First-principles data

Within HSE06, BaMg2OsH8 (001) in P42/mmc (top layer half a layer of BaH2, then H, from the bulk band edges) is found to have an ionization potential of 4.67 eV.

Within HSE06, cubic strontium titanate (210) (top layer half a layer of SrO, then TiO2, from the bulk band edges) is found to have an ionization potential of 6.57 eV. Experimentally, SrTiO3 (cubic perovskite, Pm-3m) has an ionisation energy of 7.5 eV ((001) face, photoelectron spectroscopy).

Within HSE06, magnesium hydroxyfluoride (101) in Pnma (top layer H, then F, from the bulk band edges) is found to have an ionization potential of 7.80 eV.

ordered Hf0.875Zr0.125O2 (001) in I-4m2 (top layer 4 O, then 4 Hf, from the bulk band edges) was studied in r2SCAN, where its ionization potential equals 8.34 eV.

Cs2NaAl3F12 (01-12) in R-3m (top layer Cs, then 2 F, from the bulk band edges) was studied in r2SCAN, where its ionization potential equals 8.04 eV.

Within HSE06, Hf3Sn2S8 (100) in C2/m (top layer Sn, then 4 S, from the bulk band edges) is found to have an ionization potential of 5.21 eV.

rock-salt yttrium nitride (110) (top layer YN, then YN, from the bulk band edges) was studied in HSE06, where its ionization potential equals 3.55 eV.

thiospinel CoRh2S4 (100) in Fd-3m (top layer 2 S, then 2 Rh, from the bulk band edges) was studied in HSE06, where its ionization potential equals 6.99 eV.

Within r2SCAN+rVV10, ordered Cd0.5Zn0.5Te (112) in P-4m2 (top layer Te, then CdZn, from the bulk band edges) is found to have an ionization potential of 5.38 eV.

Within r2SCAN, columbite-type magnesium metavanadate (010) (top layer 2 O, then 2 O, 2 O and MgV2, from the bulk band edges) is found to have an ionization potential of 8.53 eV.

Hg2CdS3 (010) in Cc (top layer HgCdS2, then HgCdS2, from the bulk band edges) was studied in HSE06, where its ionization potential equals 6.34 eV.

C7H8BNO2 (010) in P212121 (top layer H (out of H2N), then 2 H (out of H2O), C (out of CH), C2H (out of C3H2), O, CH (out of C3H2), H (out of CH), 2 C, B, H, O (out of H2O), HN (out of H2N) and C, from the bulk band edges) was studied in r2SCAN+rVV10, where its ionization potential equals 5.65 eV.

Within HSE06, Ti3V2O9 (20-1) in C2/c (top layer O, then Ti, O, O, O, Ti, O, V2O, O, Ti, O, O, O, Ti, O, O and O, from the bulk band edges) is found to have an ionization potential of 6.43 eV.

Within HSE06, CaZn7O8 (11-20) in P3m1 (top layer half a layer of Zn4O2, then O, from the bulk band edges) is found to have an ionization potential of 6.41 eV.

Within r2SCAN, the (100) surface of Na2ZnV2O7 in P-421m (ending in NaO over VO, from the bulk band edges) is found to have an ionization potential of 5.89 eV.

magnesium tetraboride (001) in Pnma (top layer 2 B, then MgB2, from the bulk band edges) was studied in r2SCAN, where its ionization potential equals 4.18 eV.

MgMo3S4 (100) in P-1 (top layer Mg, then S, from the bulk band edges) was studied in HSE06, where its ionization potential equals 5.06 eV.

Within r2SCAN+rVV10, Sn2SiS4 (110) in P21/c (top layer Sn, then S, from the bulk band edges) is found to have an ionization potential of 5.54 eV.

TiSn9O20 (10-1) in C2/m (top layer 5 O, then TiSn9O10, from the bulk band edges) was studied in HSE06, where its ionization potential equals 8.87 eV.

Within r2SCAN+rVV10, SrGe2F6 (110) in C2/m (top layer F, then Ge, from the bulk band edges) is found to have an ionization potential of 6.51 eV.

Ca3CuIrO6 (110) in C2/c (top layer O, then Ca, from the bulk band edges) was studied in r2SCAN, where its ionization potential equals 3.98 eV.

Ca2CoSbO6 (001) in P21/c (top layer Ca2O2, then 2 O, from the bulk band edges) was studied in r2SCAN+U, where its ionization potential equals 4.35 eV.

Within HSE06, Mg2Te3O8 (001) in C2/c (top layer O, then Te, from the bulk band edges) is found to have an ionization potential of 6.77 eV.

Within r2SCAN+rVV10, the (130) surface of BaLaAgTe2S in Cmcm (ending in Ag over S, from the bulk band edges) is found to have an ionization potential of 4.58 eV.

The (0001) surface of CaMg5As4 in P-3m1 (ending in half a plane of Mg over As, from the bulk band edges) was studied in r2SCAN, where its ionization potential equals 3.82 eV.

Within r2SCAN, the (10-2) surface of CsNH2SO3 in P21/c (ending in half a plane of H over N, half a plane of H and O, from the bulk band edges) is found to have an ionization potential of 5.94 eV.

Within r2SCAN+rVV10, anti-K2NiF4-type Ca4Sb2O (001) (top layer Ca, then Sb, from the bulk band edges) is found to have an ionization potential of 3.99 eV.

NaP15 (1-10) in P-1 (top layer half a layer of Na, then P, from the bulk band edges) was studied in r2SCAN+rVV10, where its ionization potential equals 4.96 eV.

Within r2SCAN, Nb2VO6 (110) in P42/mnm (top layer 3 O, then Nb4V2O6, from the bulk band edges) is found to have an ionization potential of 4.46 eV.

Within HSE06, tetragonal strontium stannate (110) (top layer Sr2O2, then O, from the bulk band edges) is found to have an ionization potential of 5.45 eV. Experimentally, SrSnO3 (Pnma) has an ionisation energy of 8.024 eV (film, 11 nm, in situ UPS).

Within r2SCAN, Ba2MgSeO6 (100) in Fm-3m (top layer MgSeO4, then O, from the bulk band edges) is found to have an ionization potential of 6.66 eV.

The (0001) surface of Ag2Bi2Al2S3Cl8 in P-62c (ending in Cl over Al, from the bulk band edges) was studied in HSE06, where its ionization potential equals 7.40 eV.